Task: estimate the SevenNet-l3i5+D3(BJ) (machine-learned potential) result for Ga4TeSe2S (P3m1, No. 156).
Answer: volume 25.5 Å³ per atom

Task: estimate the rigid-ion Morse (force field) result for alpha-Fe2O3 (R-3c, No. 167) (ε_biax = +3% in the (0001) plane).
Answer: volume 9.8 Å³ per atom
Measurements on unstrained Fe2O3 (R-3c) find a volume of 10.06 Å³/atom (diffraction).

Q: What does PET-MAD-S 1.6 (machine-learned potential) give for ZrTiGe2 (Amm2)?
A: The volume is 17.5 Å³ per atom.

Task: estimate the GGA-PBEsol result for beta-GaLiO2 (under uniaxial strain of -1.5% in the [010] direction).
Answer: volume 10.7 Å³ per atom
Measurements on unstrained GaLiO2 (Pna21) find a volume of 10.75 Å³/atom (diffraction).

Q: What does MACE-MPA-0 (machine-learned potential) give for C15 Zn2Zr?
A: The volume is 16.7 Å³ per atom.
When it is measured, the volume is 16.86 Å³/atom (diffraction).

Task: estimate the PET-MAD-S 1.6 (machine-learned potential) result for TaSiC2 (P3m1) (at 3 GPa).
Answer: volume 12.1 Å³ per atom

Task: estimate the MACE-MPA-0 (machine-learned potential) result for TiZrSi2 (P21/m, No. 11) (ε_biax = +0.8% in the (001) plane).
Answer: volume 16.5 Å³ per atom

Task: estimate the LDA result for SnF4 (I4/mmm, No. 139) (ε_biax = -1.6% in the (001) plane).
Answer: volume 11.8 Å³ per atom
As measured, unstrained SnF4 (I4/mmm) has a volume of 13.01 Å³/atom (diffraction).

Task: estimate the rigid-ion Morse (force field) result for MgZn2O3 (Cmc21) (-1.6% uniaxial strain along [010]).
Answer: volume 11.7 Å³ per atom

Task: estimate the PET-OMAD-S (machine-learned potential) result for hexagonal LiI.
Answer: volume 31.8 Å³ per atom
Experiment gives LiI (Fm-3m) a volume of 27.00 Å³/atom (diffraction).

Task: estimate the GGA-PBE result for Z-phase CrNbN (ε_biax = -0.5% in the (001) plane).
Answer: volume 11.2 Å³ per atom
In the lab, unstrained CrNbN (P4/nmm) shows a volume of 11.36 Å³/atom (diffraction).

Q: What does optB88-vdW give for GeSSe (P21/m, No. 11)?
A: The volume is 22.2 Å³ per atom.

Q: What does PBE+D4 give for cubic perovskite AlLaO3?
A: The volume is 10.8 Å³ per atom.
Experimentally, AlLaO3 (Pm-3m) has a volume of 11.08 Å³/atom (diffraction).

Q: What does GGA-PBE give for wurtzite HgTe (P63mc)?
A: The volume is 36.8 Å³ per atom.
Measurements on HgTe (F-43m) find a volume of 34.01 Å³/atom (diffraction).

Q: What does PET-OMAD-S+D3(BJ) (machine-learned potential) give for GaInSeTe (R3m, No. 160) (ε_biax = +3% in the (0001) plane)?
A: The volume is 28.6 Å³ per atom.

Q: What does PET-MAD-S 1.6 (machine-learned potential) give for GaSc2YN4 (P4/mmm, No. 123)?
A: The volume is 11.9 Å³ per atom.